Simulation summary

At the DFT (LDA) level, a free-standing 2D crystal of monoclinic vanadium tin sulfide VSn2S6 (space group C2/m, No. 12) (2 layers) shows a largest local spin magnetic moment μ_spin of 0.824 Bohr magnetons.
According to r2SCAN+D3(BJ), a neutral Sc vacancy (site 1 of 3) in YSc3AlN5 (space group Cm) (50-atom cell, from the pure elements) (remark: doubtful: it includes the strain energy of another functional's geometry) has a defect formation energy of 9.81 eV.
According to DFT-PBE, CsCl-type ScRu (110) (18.2 Å film) has an avg. NN distance rNN of 2.746 Å, a geometric slab thickness excluding atomic radii of 15.78 Å and a shortest interatomic contact of 2.715 Å.
According to DFT-PBEsol, α-cristobalite silicon(IV) oxide (space group P4_12_12, No. 92) has an ε∞ (isotropic average) of 2.253, a directionally averaged long-wavelength refractive index of 1.501 and a refractive index difference ne − no of -0.004. In experiments on SiO2 (P41212), the electronic permittivity is 2.202 (along c), the refractive index is 1.48 (low (α) cristobalite, at 589 nm, mean index) and the size of the birefringence is 0.003 (β-cristobalite (low), at 589 nm).
At the DFT-PBE level, monoclinic ordered Hf0.5Ti0.5O2 (001) (space group P2/c, No. 13) (7.6 Å film) shows an E_surf of 1.30 J/m2.
At the PET-OMAD-S (machine-learned potential) level, monoclinic Mg3ZnSeS3 (space group Cm, No. 8) shows a V/N of 22.5 A^3/atom.
At the PBE+D4 level, the (110) surface of Si2N2O (space group Cmc21) (4.7 Å film) shows a conduction band minimum below the vacuum level of 3.39 eV.
According to DFT-PBE, CrB4 (space group Pnnm) has a V/N of 7.4 A^3/atom. As measured, CrB4 (Immm) has a volume of 7.48 Å³/atom (293 K, diffraction).
At the DFT (LDA) level, neutral V_{Co} in tetragonal intermetallic CoAl3 (space group P4/mmm, No. 123) (32-atom cell, Co-rich) shows a defect formation energy of 1.46 eV.
According to DFT-PBEsol, tetragonal Ga3AsSb2 (100) (space group I-4m2, No. 119) (4.2 Å film) has a conduction band minimum below the vacuum level of 4.07 eV.
According to PET-MAD-S 1.6 (machine-learned potential), monoclinic SnGe2STe2 (space group Cm, No. 8) has a B0 of 26 GPa.
According to DFT-PBEsol, the (11-20) surface of Cd3ZnSe4 (space group P3m1) (8.4 Å film) has an ionization potential (IP) of 5.84 eV.